r2SCAN meta-GGA run on delafossite copper indium oxide [R-3m] finished: cell volume per atom = 13.8 A^3/atom [experiment: volume = 13.60 Å³/atom (diffraction)]
r2SCAN meta-GGA run on Nb2TaRu3 [P4/mmm] finished: cell volume per atom = 15.8 A^3/atom
PET-OMAD-S (machine-learned potential) run on FeSi-type cobalt monosilicide, at 4.5 gigapascals finished: cell volume per atom = 10.3 A^3/atom
PET-OMat-S (machine-learned potential) run on fcc copper, at 3 gigapascals finished: cell volume per atom = 11.6 A^3/atom [experiment: Cu (Fm-3m) at ambient pressure: volume = 11.81 Å³/atom (diffraction)]
GGA-PBEsol run on CuPt [P-6m2] finished: cell volume per atom = 13.5 A^3/atom
GGA-PBEsol run on lanthanum oxyselenide [P-3m1] finished: cell volume per atom = 20.1 A^3/atom [experiment: volume = 20.44 Å³/atom (diffraction)]
r2SCAN meta-GGA run on hexagonal close-packed zinc, (11-20) plane strained biaxially by +1.5% finished: cell volume per atom = 14.9 A^3/atom [experiment: unstrained Zn (P63/mmc): volume = 15.21 Å³/atom (diffraction)]
GGA-PBEsol run on ScAl2N3 [P3m1] finished: cell volume per atom = 11.7 A^3/atom
PBEsol+SOC run on NiAs-type PtSb finished: cell volume per atom = 20.6 A^3/atom [experiment: volume = 20.20 Å³/atom (diffraction)]
GGA-PBEsol run on TaWMoAs3 [P3m1] finished: cell volume per atom = 16.2 A^3/atom
EAM (force field) run on aluminum [Fm-3m], (111) plane strained biaxially by -0.8% finished: cell volume per atom = 16.5 A^3/atom [experiment: unstrained Al (Fm-3m): volume = 16.41 Å³/atom (diffraction)]
GGA-PBEsol run on LaAgSb2 [P4/nmm] finished: cell volume per atom = 25.5 A^3/atom